First-principles data

LDA+U gives SrYO$_4$ in No. 8 (remark: doubtful: a missing or small moment may come from starting with too little spin, or none) a density of states within about 0.2 eV of the Fermi level of 0.977 states/eV per atom.
DFT (PBEsol) gives MgCuCd$_2$Se$_4$ in No. 121 an elastic constant C33 of 61.43 GPa, an elastic constant C44 of 16.96 GPa, a highest zone-centre vibration of the computed cell of 272.6 cm⁻¹, a Poisson's ratio (Hill average) of 0.405, a longitudinal speed of sound in a polycrystal of 3.688 km/s and a transverse speed of sound in a polycrystal of 1.471 km/s.
PET-OMAD-S (machine-learned potential) gives InAl$_4$P$_5$ in No. 160 (+0.5% biaxial strain in the (0001) plane) a mean lattice thermal conductivity at 300 K of 29.92 W/(m K), a lattice thermal conductivity across the c axis at 300 K of 38.38 W/(m K) and a mean lattice thermal conductivity at 300 K with a single isotope of each element of 29.96 W/(m K).
rev-vdW-DF2 gives SrAl$_2$S$_4$ in No. 97 a hole mass (harmonic mean over directions) of 1.347 m_e.
DFT (r2SCAN) predicts that Al$_2$GaB$_6$ in No. 166 has a lattice constant a of 5.226 Å, a lattice constant c of 10.02 Å, a density of 3.963 g/cm³ and a mean distance to the nearest neighbour of 1.961 Å.
r2SCAN+SOC predicts that Mg$_2$Pd$_3$Zn in No. 123 has a volume of 15 Å³ per atom.
DFT (r2SCAN) gives Sc2SiS in R-3m (remark: without LO-TO splitting) a highest zone-center phonon of 376 cm⁻¹.
DFT (PBEsol) predicts that SrHfNb$_2$O$_8$ in No. 164 (on the lattice of SrHfV2O8) (remark: without LO-TO splitting) has a highest zone-center phonon of 1025 cm⁻¹.
DFT (PBEsol) gives HfZr2C in C2/c a formation energy of -0.4 eV per atom.
r2SCAN+D3(BJ) predicts that t-Se (+1.6% biaxial strain in the (11-20) plane) has a volume of 27 Å³ per atom. In the lab, unstrained Se (P3121) shows a volume of 26.10 Å³/atom (diffraction).
hybrid DFT (HSE06) predicts that chalcopyrite AgInS$_2$ in No. 122 (+1.5% shear strain between [100] and [001]) has a lowest optical phonon at the zone centre (negative if imaginary) of 38.97 cm⁻¹.
DFT (r2SCAN) predicts that TiIrRuCu in No. 47 has a phonon-limited resistivity at 300 K of 20 μΩ cm.
PET-OMAD-S (machine-learned potential) gives Ca4AsSe2Cl in I4/mmm an elastic constant C44 of 22.09 GPa, a Poisson's ratio (Hill average) of 0.226, a longitudinal speed of sound in a polycrystal of 4.834 km/s, a transverse speed of sound in a polycrystal of 2.876 km/s and an elastic Debye temperature of 323.4 K.
WC predicts that ZrTi$_2$Al$_4$ in No. 139 has a density of states within about 0.2 eV of the Fermi level of 0.772 states/eV per atom.
HISS+SOC predicts that VPd$_2$Au in No. 123 has a calculated band gap of 0.0 eV.
rev-vdW-DF2 gives MgTe in R-3m (-2% uniaxial strain along [11-20]) a volume of 33 Å³ per atom. In experiments on unstrained MgTe (P63mc), the volume is 33.00 Å³/atom (diffraction).
DFT (r2SCAN) gives ScCo$_3$Al$_2$ in No. 123 a density of 6.137 g/cm³, a mean distance to the nearest neighbour of 2.500 Å, a lattice constant a of 2.916 Å, a lattice constant c of 8.771 Å and a mean distance from the Sc site to its 14 nearest neighbours of 2.760 Å.
DFT (LDA) predicts that AgRhPdZn in No. 216 has a volume of 14 Å³ per atom.
DFT (PBEsol) predicts that Zn$_6$S$_3$SeTe$_2$ in No. 156 has a bulk modulus of 63 GPa.
r2SCAN+D3(BJ)-ATM gives Mg$_2$CdZnS$_4$ in No. 111 a volume of 22 Å³ per atom.
hybrid DFT (HSE06) gives InP (+2% biaxial strain in the (110) plane) a density of 4.585 g/cm³, a mean distance to the nearest neighbour of 2.569 Å, a shortest distance from P to its first shell of neighbours of 2.569 Å, a longest distance from P to its first shell of neighbours of 2.590 Å and a strain normal to the (110) plane of -1.243 %. In the lab, unstrained InP (cubic -43m, F-43m) shows a density of 4787 kg/m³, or 4.787 g/cm³.
DFT (r2SCAN) gives Ba$_3$Sc$_2$Cu$_2$O$_5$S$_2$ in No. 139 (-1.5% uniaxial strain along [001]) a lattice constant a of 4.152 Å, a lattice constant c of 26.84 Å, a density of 5.548 g/cm³, a mean distance to the nearest neighbour of 2.308 Å, a shortest distance from Sc to its first shell of neighbours of 1.975 Å and a longest distance from Sc to its first shell of neighbours of 2.093 Å. In the lab, unstrained Ba3Sc2Cu2O5S2 (I4/mmm) shows a = 4.145, c = 27.124 Å (synchrotron powder XRD).
r2SCAN+D3(BJ) gives ZrTi$_2$Se$_6$ in No. 148 (+4.5% biaxial strain in the (0001) plane) a lowest optical phonon at the zone centre (negative if imaginary) of 37.76 cm⁻¹.
r2SCAN+rVV10 gives h-BN (+1.5% shear strain between [1-100] and [0001]) (remark: doubtful: the differences between the cells may be largely numerical noise or rounding; without LO-TO splitting) a highest zone-center phonon of 1371 cm⁻¹. When unstrained BN (hexagonal, P63/mmc) is measured, the highest zone-centre phonon is 1370 cm⁻¹ (Lorentz oscillator parameters from literature infrared data).
r2SCAN+D3(BJ) predicts that Al$_2$B in No. 164 (on the lattice of Al2C) (remark: without LO-TO splitting) has a highest zone-center phonon of 665 cm⁻¹.
PET-OMAD-S (machine-learned potential) gives RbLiMgSe$_2$ in No. 119 a lowest optical phonon at the zone centre (negative if imaginary) of 54.92 cm⁻¹.
r2SCAN+D3(BJ) gives Ti4S5Te3 in P3m1 (+2.4% uniaxial strain along [11-20]) a lowest optical phonon at the zone centre (negative if imaginary) of 15.37 cm⁻¹.
DFT (PBEsol) gives Li$_2$Be$_2$PAs in No. 187 a long-wavelength refractive index (mean over directions) of 3.345.
HSE06+D3(BJ) gives black P in No. 64 a density of states within about 0.2 eV of the Fermi level of 0.017 states/eV per atom.
hybrid DFT (HSE06) gives Ba5RaAs3I3 in Cm a highest zone-centre vibration of the computed cell of 135.6 cm⁻¹ and an energy of mixing from Ra2AsI and Ba2AsI in the R-3m structure of 1.532 meV/atom.
DFT (r2SCAN) gives Cs$_2$Cd$_2$SnTe$_4$ in No. 12 (-2% uniaxial strain along [100]) an energy relative to the unstrained cell of 1.739 meV/atom and a uniaxial stress, positive in tension of -0.722 GPa.
vdW-DF2 predicts that NaLi$_2$SeCl in No. 107 has a volume of 23 Å³ per atom.